Simulation summary

Formula	Symmetry	Method	Average volume per atom [Å3/atom]	experiment
Ti5Ni6Zn	Immm	DFT-r2SCAN	13.2	-
YNb2Pd9	I4/mmm	DFT-r2SCAN	16.0	-
LiAgMnCl₆	P3̄1c	r2SCAN+U	21.4	-
CeTiO₄	P2/c	DFT-r2SCAN	12.0	-
Ca₃MnSc₃Se₈	R3̄m	DFT-r2SCAN	23.9	-
NaBiMoO₄(SO₄)	I4̄	DFT-r2SCAN	12.6	-
Mo₂P₃	P6̄m2	DFT-r2SCAN	15.6	-
MnNiP6	C2/m	DFT-r2SCAN	14.9	-
LaPtSn₂	P2₁/m	DFT-r2SCAN	25.3	-
CuPuH₂Cl₈	P1̄	r2SCAN+U+rVV10	23.2	-
In₂AlCrTe₆	C2/c	r2SCAN+rVV10	30.6	-
FrGdHgSe₃	Cmcm	r2SCAN+rVV10	31.9	-
Ba2NiNbO6	Fm-3m	r2SCAN+U	13.1	-
Y₅Rh₄Pt	P4/mmm	DFT-r2SCAN	20.2	-
Cu₃P₄S₃Br₃	Pnma	DFT-r2SCAN	23.7	-
NbCo	R3̄m	DFT-r2SCAN	14.1	-
La₁₂Co₅Sn	Immm	DFT-r2SCAN	28.2	-
LaNi₄Zn₂	I4/mmm	DFT-r2SCAN	14.1	-
Cs₂Rb₃PuO₆	C2/m	r2SCAN+U	22.0	-
RhCu₅	Cmmm	DFT-r2SCAN	11.9	-
PbC₄NH₅S₂	P1̄	DFT-r2SCAN	13.2	volume = 12.70 Å³/atom (diffraction)
RbTlUCl₆	P3̄1c	r2SCAN+U	37.3	-
Mn₂P₂O₇ (manganous pyrophosphate)	P2₁/c	r2SCAN+U	11.4	Mn2P2O7 (C2/m): volume = 11.45 Å³/atom (diffraction)
RbKNpO4	I4mm	r2SCAN+U	18.1	-
CsHgHF₆	Cm	DFT-r2SCAN	16.4	-
C₁₄H₁₈N₂O₃S	P1̄	r2SCAN+rVV10	9.3	-
Y6Pd2Au	Immm	DFT-r2SCAN	25.9	-
Mn₂Se₃	C2/m	DFT-r2SCAN	21.6	-
Fe5Rh6Cu	Cmmm	DFT-r2SCAN	13.3	-
K₃GaSe₃	C2/m	r2SCAN+rVV10	31.5	-
antiperovskite Ce₃AlN	-	DFT-r2SCAN	23.7	-
Sc5Fe2Cu	I4/mcm	DFT-r2SCAN	19.4	-